DFT results

At the HSE06 level, RuTe2 (space group Pa-3) shows a highest vibration at Γ, without the longitudinal shift, in HSE06 of 246 cm⁻¹, a strength of the strongest infrared line in HSE06 of 774 km/mol per formula unit, a strength per volume of all the infrared lines in HSE06 of 14.15 km/mol per Å³, a share of the strongest infrared line in the strength of all, in HSE06 of 84 % and a frequency of the strongest infrared line in HSE06 of 246 cm⁻¹. In experiments on RuTe2 (Pa-3), the highest zone-centre phonon is 247 cm⁻¹ (single crystal, 80 K, far-infrared reflectance peak). At the HSE06+D3 level, rhombohedral MoS2 shows a highest vibration at Γ, without the longitudinal shift, in HSE06 of 500 cm⁻¹, a share of the strongest infrared line in the strength of all, in HSE06 of 84 %, a strength of the strongest infrared line in HSE06 of 54 km/mol per formula unit, a strength per volume of all the infrared lines in HSE06 of 1.30 km/mol per Å³ and a frequency of the strongest infrared line in HSE06 of 408 cm⁻¹. Experiment gives MoS2 (P63/mmc) a highest zone-centre phonon of 470 cm⁻¹ (300 K, infrared reflectivity).